Computed values

Mg2ScPd (Cmcm), Ta substituting for Sc, 1 in 6 by PBEsol => substitution energy 2.1 eV
L10 NiFe (P4/mmm), Ga substituting for Fe, 1 in 16 by PBEsol => lattice constant a 2.479 Å, lattice constant c 3.527 Å, mean distance from the doped site to its 12 nearest neighbours 2.507 Å, change in volume per atom 0.642 %
NbMoSSe3 (Pmm2), neutral Nb vacancy (next to 6 Se), 24-atom cell by HISS (remark: doubtful: the cell, or its vacuum, may be too small for this result) => density of states within about 0.4 eV of the Fermi level 0.257 states/eV per atom
NaAuS2O8 (P21/c), neutral Na vacancy (V_Na), periodic cell with 48 atoms by r2SCAN => net spin moment of the cell 1 μB, largest spin moment on one atom 0.048 μB
ZrRh8Sb2 (Immm), neutral native Zr interstitial (Zr_i), 33-atom supercell, elemental reference states by PBEsol => defect formation energy -3.0 eV
Ti4Fe2As3 (Amm2) by r2SCAN => lattice constant a 3.469 Å, lattice constant b 11.50 Å, lattice constant c 6.601 Å, density 6.658 g/cm³, mean distance to the nearest neighbour 2.494 Å, shortest distance between two atoms 2.407 Å
4H-SnS2 (P63mc) by DD-RSH-CAM => theoretical widest gap near the Fermi level 2.671 eV, theoretical gap between filled and empty levels 2.671 eV [measured: band gap = 2.22 eV (4-layer polytype, optical absorption)]
BaCaScTaO6 (F-43m) by rSCAN (remark: doubtful: the cell and its end members may not have kept one structure) => energy of mixing from Ba2ScTaO6 and Ca2ScTaO6 in the Fm-3m structure 12.88 meV/atom
NbSeI (F-43m), (110)-oriented surface, 9.4 Å thick film by HSE03+SOC (remark: doubtful: this k-mesh is coarse for a metal) => electron affinity 4.8 eV
hexagonal Mn3Ga by PBEsol+DMFT (remark: not the ground state) => largest lasting moment of a d shell in the paramagnet 3.275 μB, largest instantaneous moment of a d shell 3.501 μB
TaNb3W5 (Imm2) by r2SCAN+D3(BJ)-ATM => energy of formation 0.0 eV per atom
indium tantalate (Pnc2), neutral native O interstitial (O_i), 24-atom supercell, elemental reference states by HSE06 (remark: doubtful: it includes the strain energy of another functional's geometry) => defect formation energy 2.2 eV